Simulation summary

| compound | symmetry | case | theory | volume [Å³ per atom] | lab value |
|---|---|---|---|---|---|
| alpha-MoSi<sub>2</sub> | I4/mmm | - | DFT (PBE) | 13.6 | volume = 13.42 Å³/atom (diffraction) |
| Ba<sub>6</sub>AgIn intermetallic | P-6m2 | P = 0.5 GPa | DFT (PBEsol) | 40.3 | - |
| ordered GaP<sub>0.8</sub>As<sub>0.2</sub> | R3m | +1.6% strain applied along the [1-100] axis | DFT (PBEsol) | 20.8 | - |
| MgCdSSe | R3m | - | DFT (PBEsol) | 19.9 | - |
| In2Ge2O7 | Fd-3m | +1.2% biaxial strain in the (001) plane | DFT (PBEsol) | 10.8 | unstrained In2Ge2O7 (C2/m): volume = 12.73 Å³/atom (300 K, diffraction) |
| TaNSe | C2/m | - | DFT (PBEsol) | 19.4 | - |
| Re<sub>2</sub>S<sub>2</sub>SeTe | P3m1 | - | PBE+D3(BJ) | 19.3 | - |
| TiTaC<sub>2</sub> (titanium tantalum carbide) | P4/mmm | - | DFT (PBE) | 10.8 | - |